Simulation summary

Compound & Symmetry & Case & Theory & Result & measured \\
\hline
InGe & F-43m & at a pressure of 4 GPa & PBE & average DOS within approximately ±0.2 eV of the Fermi level 0.611 states/eV per atom; average Fermi velocity 7.538 10⁵ m/s & - \\
Sn₃HfS₇Se & P3m1 & at a pressure of 6 GPa & GLLB-SC & computed lowest direct band-gap energy E_dir 1.653 eV & - \\
FePt & Pm-3m & cell parameters taken from CoFe & PBE & total magnetic moment per atom 1.5 μB/atom & unstrained FePt (P4/mmm): net moment = 1.7 μB/atom \\
ZnTe & F-43m & (001) in-plane biaxial strain of +1.6%, no out-of-plane cell relaxation & rSCAN & strain energy 4.048 meV/atom; average in-plane stress (tensile positive) 1.674 GPa & - \\
ordered NiGe₀.₅Si₀.₅ & P2₁/m & (001) in-plane biaxial strain of +2%, no out-of-plane cell relaxation & PBEsol & average DOS within approximately ±0.4 eV of the Fermi level 0.294 states/eV per atom; strain energy 11.31 meV/atom; average in-plane stress (tensile positive) 7.318 GPa & - \\
RhRu & Cmmm & cell parameters taken from RuAg & revPBE & total magnetic moment per atom 0.4 μB/atom & - \\
InBiSnTe₄ & - & 2D sheet, biaxially strained in plane by -0.75% & PBE & strain energy 0.967 meV/atom; average in-plane stress (tensile positive) -0.704 N/m & - \\
CuH₄VO₄ & P-1 & - & rVV10 & V/N 10 Å^3/atom & - \\